First-principles data

Compound & Space group & Method & Volume [Å³/atom] & measured \\
\hline
Ba2SmInTe5 & Cmc21 & SCAN & 37.3 & volume 35.76 Å³/atom (153 K, diffraction) \\
CrB & Cmcm & BEEF-vdW & 8.4 & volume 8.50 Å³/atom (diffraction) \\
Pb2NbO2(SeO3)2Cl & P21 & r²SCANh & 16.7 & volume 16.40 Å³/atom (293 K, diffraction) \\
kagome FeGe & - & r²SCAN+D4 & 14.5 & FeGe (P213): volume 12.89 Å³/atom (diffraction) \\
orpiment (As2S3) & - & revTPSS & 24.1 & volume 23.38 Å³/atom (diffraction) \\
NZP-type RbTi2(PO4)3 & - & LDA & 12.9 & volume 12.97 Å³/atom (295 K, diffraction) \\
CsCl-type HoRh & - & r²SCAN0 & 19.2 & volume 19.44 Å³/atom (diffraction) \\
Sc2Al & P63/mmc & vdW-DF3-opt2 & 20.8 & - \\
Cs2MgGe3Se8 & P212121 & r²SCAN-L & 32.3 & volume 30.95 Å³/atom (293 K, diffraction) \\
inverse Heusler Fe2CoGa & - & HSEsol & 11.9 & Fe2CoGa (Fm-3m): volume 11.99 Å³/atom (diffraction) \\
alpha-LiBO2 & - & LDA & 8.6 & volume 9.26 Å³/atom (diffraction) \\
Na2Ti6O13 & C2/m & PBEsol & 12.1 & volume 12.20 Å³/atom (diffraction) \\
CaMg2Bi2 & P-3m1 & PBE & 30.7 & volume 29.57 Å³/atom (173 K, diffraction) \\
CaMgSi & Pnma & SCAN & 22.6 & volume 22.93 Å³/atom (296 K, diffraction) \\
thenardite-type Cd2SiO4 & - & HSE06 & 12.6 & - \\
monoclinic GeP & C2/m & r2SCAN & 22.6 & volume 20.75 Å³/atom (90 K, diffraction) \\